First-principles data

Formula  Space group  System  Method  Remark  Result  lab value
delta-tungsten mononitride  -  uniaxial strain ∥ [11-20]: -1.5%  DFT (LDA)  -  DOS within ~0.2 eV of E_F 0.518 states/eV per atom; mean Fermi speed 7.065 10⁵ m/s  -
monoclinic Zr2N2O  P21/m, #11  -  DFT-PBE  -  shortest Zr–neighbor distance in the first coordination shell 2.020 Å; maximum distance from Zr to its first-shell neighbors 2.349 Å  -
monoclinic ScAlO3 (scandium aluminate)  C2/m, #12  -  DFT (r2SCAN)  doubtful: it includes the strain energy of another functional's geometry  formation energy -3.60 eV per atom  -
trigonal Zn3S2Se  P3m1, #156  +3.6% isotropic strain within the (0001) plane  DFT-PBEsol  -  lowest ω_opt(Γ) (< 0 if imaginary) 42.82 cm⁻¹; average electronic part of the relative permittivity 6.653; long-wavelength refractive index n_∞ averaged over polarisation directions 2.579  -
tetragonal Ti4CaSrSn2O12  I4/mmm, #139  -  DFT (LDA)  -  cell parameter a 5.451 Å; c-axis length 15.39 Å; density ρ 5.436 g/cm³; mean NN distance 2.060 Å  -
ideal β-cristobalite germanium dioxide  -  -  DFT-PBE  -  computed direct band gap 2.580 eV  GeO2 (rutile, P42/mnm): band gap = 4.68 eV (10 K, optical absorption)
orthorhombic CdSr2GeO5  Pmm2, #25  -  PBEsol+D3(BJ)  -  DOS within ~0.2 eV of E_F 0.137 states/eV per atom  -
orthorhombic Ni3PtGe4  Pmc21, #26  -  WC  -  mean atomic volume 14.1 A^3/atom  -
monoclinic AlGa2InP4  Cm, #8  -  GW (G0W0@PBE)  -  computed E_g 1.95 eV  -
orthorhombic LuTaO4 (lutetium tantalate)  Pmn21, #31  -  DFT-PBE  -  formation energy -3.17 eV per atom  -
wurtzite aluminum arsenide  P63mc, #186  fixed GaAs cell  RPBE  -  lowest ω_opt(Γ) (< 0 if imaginary) 76.39 cm⁻¹  -
B1 hafnium carbide  -  -  DFT-PBE  without LO-TO splitting  highest-frequency Γ mode without LO–TO splitting 427 cm⁻¹  -
orthorhombic SnCuAg2  Pmm2, #25  uniaxial strain ∥ [010]: -1%  DFT-PBE  -  DOS within ~0.2 eV of E_F 0.277 states/eV per atom; energy relative to the unstrained structure 0.164 meV atom⁻¹; tension-positive uniaxial stress -0.568 GPa  -
monoclinic MoZrO5  Pm, #6  -2% isotropic strain within the (010) plane  DFT-PBEsol  -  cell parameter a 3.844 Å; length of lattice vector b 3.773 Å; c-axis length 6.347 Å; density ρ 4.862 g/cm³; mean NN distance 1.875 Å; shortest O–neighbor distance in the first coordination shell 1.754 Å  -
rhombohedral Ta5Zr3C8  R-3m, #166  -  DFT-PBEsol  -  formation energy -0.81 eV per atom  -
MgZn4O5  Imm2  +2.4% uniaxial strain along [010], other dimensions held  DFT (r2SCAN)  -  electron effective mass 0.23 m_e  -
Ni2CoPd  P4/mmm  -  DFT-PBE  -  DOS within ~0.2 eV of E_F 1.135 states/eV per atom; mean Fermi speed 2.993 10⁵ m/s; spin polarization near the Fermi level -66.85 %; largest atomic spin magnetic moment 1.806 μ_B  -
MnS2  Pnnm  +0.75% uniaxial strain along [100]  DFT (r2SCAN)  -  computed E_g 0.00 eV  unstrained MnS2 (Pa-3): band gap = 2.0 eV (approximate value quoted from Zhou et al.)
tetragonal Ba2AsVO6  P4/mmm, #123  fixed Ba2SbVO6 cell  DFT-PBE  -  magnetic moment 0.01 Bohr magnetons per atom  -
cubic MgO2 (magnesium peroxide)  Pa-3, #205  +1% isotropic strain within the (110) plane  LAK  -  computed direct band gap 4.814 eV  MgO2 (Pa-3): optical gap = 4.41 eV (nanostructure, UV-Vis absorption)
rock-salt silicon carbide  -  +3% isotropic strain within the (001) plane  non-SCC DFTB (tight binding)  -  lowest ω_opt(Γ) (< 0 if imaginary) 499.8 cm⁻¹  -
orthorhombic Sn3MgO4  Amm2, #38  -  PET-OMat-S (machine-learned potential)  -  Hill shear modulus 25.40 GPa; Hill-averaged Young's modulus 66.97 GPa; ν_VRH 0.318; longitudinal wave velocity of the polycrystalline aggregate 4.149 km s⁻¹; speed of sound (shear waves, polycrystal) 2.143 km s⁻¹; elastic-constant Debye temperature T_D 279.6 K  -
rock-salt indium monotelluride  -  pressure: 4 GPa  PBE+D3  -  computed E_g 0.00 eV  InTe (tetragonal TlSe-type, I4/mcm) at ambient pressure: band gap = 0.4 eV (77 K, scanning tunnelling spectroscopy)
Tl3Cl2Br  P-6m2  -  MACE-MPA-0 (machine-learned potential)  without LO-TO splitting  highest-frequency Γ mode without LO–TO splitting 180 cm⁻¹  -
orthorhombic HfSi3C2Ge2  Cmm2, #35  -  AM05  -  computed E_g 0.00 eV  -
orthorhombic LiMnPO4 (lithium manganese phosphate)  Fdd2, #43  -  PBE+U  not the ground state  magnetic moment 0.71 Bohr magnetons per atom  -
monoclinic ordered Sn0.2Ge0.4Si0.4  Cm, #8  -  HSE03  -  computed E_g 0.64 eV  -
rhombohedral NbLiS3  R-3, #148  uniaxial strain ∥ [1-100]: -1.5%  HSE06@PBE  -  computed E_g 1.74 eV  -
A15 SnTa3  -  -  DFT-PBE  -  DOS within ~0.2 eV of E_F 1.161 states/eV per atom  -
Pb2SSe  P4/nmm  +1.5% biaxial strain in the (001) plane  DFT (LDA)  -  mean atomic volume 26.9 A^3/atom  -
trigonal ordered NbS1.5Se0.5  P-3m1, #164  -  DFT (r2SCAN)  doubtful: it includes the strain energy of another functional's geometry  formation energy -1.15 eV per atom  -
orthorhombic VTaTi2O8  Pmm2, #25  sheared by +4.5% between the [100] and [001] axes  DFT-PBE  -  DOS within ~0.4 eV of E_F 0.262 states/eV per atom; spin polarization near the Fermi level 48.02 %; largest atomic spin magnetic moment 1.508 μ_B  -